DFT results

According to PBEsol, hexagonal Ni2SSe (space group P-6m2, hexagonal) has a volume of 14 Å³/atom.
At the r2SCAN level, rhombohedral Al2AsP (space group R3m, rhombohedral) (1 + 1 superlattice) shows a volume of 22 Å³/atom.
At the MS2 level, NiPtFe2 (space group P4/mmm) (1 + 1 superlattice) shows a volume of 12 Å³/atom.
According to PBEsol, monoclinic NbPbSi2C2Sn2 (space group Pm, monoclinic) (1 + 1 superlattice) has a volume of 18 Å³/atom.
At the PBE+D3(BJ) level, monoclinic AgIn (space group C2/m, monoclinic) shows a volume of 20 Å³/atom.
At the PBE level, MnCdPI (space group P3m1) shows a volume of 24 Å³/atom.
At the LDA level, trigonal WMoSeSTe2 (space group P3m1, trigonal) (2 + 2 superlattice) shows a volume of 21 Å³/atom.
At the PBE level, FeCoPtNi (space group P4/mmm) shows a volume of 12 Å³/atom.
According to r2SCAN+D3(BJ), monoclinic Mo4S4Se3Te (space group Pm, monoclinic) has a volume of 20 Å³/atom.
Measurements on InGaO3 (P63/mmc) find a volume of 11.42 Å³/atom (diffraction). According to SevenNet-l3i5 (machine-learned potential), InGaO3 (space group R3c) has a volume of 12 Å³/atom.
At the PET-OMat-S (machine-learned potential) level, hexagonal V3Mn3Sn2 (space group P-6m2, hexagonal) shows a volume of 15 Å³/atom.
According to PBEsol, Cd4S2TeSe (space group P-4m2) (3 + 3 superlattice) has a volume of 28 Å³/atom.
At the BLYP level, cubic Cu3PdN (space group Pm-3m, cubic) shows a volume of 12 Å³/atom.
According to rVV10, hexagonal WMoS4 (space group P-6m2, hexagonal) has a volume of 19 Å³/atom.
According to r2SCAN, orthorhombic TaNbW2C2N2 (space group Pmm2, orthorhombic) (1 + 1 superlattice) has a volume of 11 Å³/atom.
According to PBEsol, monoclinic In4AlGaN6 (space group Pm, monoclinic) (1 + 1 superlattice) has a volume of 14 Å³/atom.
According to PET-OMat-S (machine-learned potential), InAlN2 (space group Cm) has a volume of 13 Å³/atom.
According to PBEsol, orthorhombic NbSiCSn (space group Pmn2_1, orthorhombic) has a volume of 15 Å³/atom.
According to PBEsol, trigonal InGaN2 (space group P3m1, trigonal) has a volume of 13 Å³/atom.
According to PET-OMAD-S (machine-learned potential), orthorhombic AuSb4 (space group Ccce, orthorhombic) has a volume of 26 Å³/atom.
According to PBE, trigonal SrMg2Bi2 (space group P-3m1, trigonal) has a volume of 33 Å³/atom.
At the MACE-MPA-0 (machine-learned potential) level, tetragonal W3Mo (space group P4_2/mmc, tetragonal) shows a volume of 16 Å³/atom.
According to r2SCAN, tetragonal Ag2InGaSe4 (space group I-4, tetragonal) (1 + 1 superlattice) has a volume of 26 Å³/atom.
At the PBE level, trigonal GeSi3 (space group P3m1, trigonal) shows a volume of 21 Å³/atom.
According to PBEsol, cubic HfZrCo4 (space group F-43m, cubic) (1 + 1 superlattice) has a volume of 13 Å³/atom.
Experimentally, BaTiO3 (Pm-3m) has a volume of 12.86 Å³/atom (diffraction). According to rigid-ion Morse (force field), cubic BTO has a volume of 13 Å³/atom.
At the SevenNet-l3i5 (machine-learned potential) level, tetragonal NaAgSe (space group P4/nmm, tetragonal) (1 + 1 superlattice) shows a volume of 24 Å³/atom.
At the PET-OMat-S (machine-learned potential) level, tetragonal CuNi (space group P4/nmm, tetragonal) (2 + 2 superlattice) shows a volume of 11 Å³/atom.
At the PET-OMat-S (machine-learned potential) level, CsSnI2Br perovskite (space group P4/mmm, tetragonal) shows a volume of 47 Å³/atom.
At the PBEsol level, orthorhombic Al3PSbAs (space group Pmm2, orthorhombic) (2 + 2 superlattice) shows a volume of 24 Å³/atom.
At the PET-MAD-S 1.6+D3(BJ) (machine-learned potential) level, rhombohedral BaSrCa2N2Cl2 (space group R3m, rhombohedral) (2 + 2 superlattice) shows a volume of 22 Å³/atom.
According to LDA, trigonal ZrSnS4 (space group P3m1, trigonal) has a volume of 21 Å³/atom.